Computed values

HP-bismuth trioxide (under biaxial strain of -0.8% in the (10-10) plane) was studied in PBEsol, where its calculated band gap equals 1.53 eV. As measured, unstrained Bi2O3 (phase not stated) has a band gap of 2.8 eV (300 K, direct).
Within LDA, Mo2TiTe6 [C2/m, No. 12] (in the Zr2TiTe6 lattice) is found to have a calculated band gap of 0.00 eV.
BST 50/50 [Fm-3m, No. 225] was studied in AM05, where its calculated band gap equals 1.81 eV. As measured, BaSrTi2O6 (alloy, Pm-3m) has a band gap of 3.46 eV (film, optical absorption edge).
ScSbSe3 [P21/m, No. 11] was studied in r2SCAN, where its calculated band gap equals 0.72 eV.
Within vdW-DF2, AlGa3O4F4 [P-6m2, No. 187] is found to have a calculated band gap of 1.94 eV.
PbCdS2 [R-3m, No. 166] was studied in WC, where its calculated band gap equals 0.75 eV.
Mn2Ge3S2Se3 [R3m] (at 0.5 GPa) was studied in PBEsol, where its calculated band gap equals 0.00 eV.
In3Ga2N4As [R3m, No. 160] (under uniaxial strain of +1.5% in the [0001] direction) was studied in HSE06, where its calculated band gap equals 0.00 eV.
Ta2Nb7 [C2/m, No. 12] (under biaxial strain of -1% in the (100) plane) was studied in r²SCAN+SOC, where its calculated band gap equals 0.00 eV.
Within HSE06, MgZn2O3 [I4/mmm, No. 139] (under biaxial strain of +0.8% in the (001) plane) is found to have a calculated band gap of 3.33 eV. When MgZn2O3 (alloy, P63mc) is measured, the band gap is 3.99 eV (film, optical transmission).
Within r²SCAN+D3(BJ), BiSb3STe5 [Pm, No. 6] (uniaxially strained by +2.4% along [001], zero transverse strain) is found to have a calculated band gap of 0.48 eV.
K2S2O5 [P21/m] (-0.75% biaxial strain in the (001) plane) was studied in LDA, where its calculated band gap equals 3.39 eV.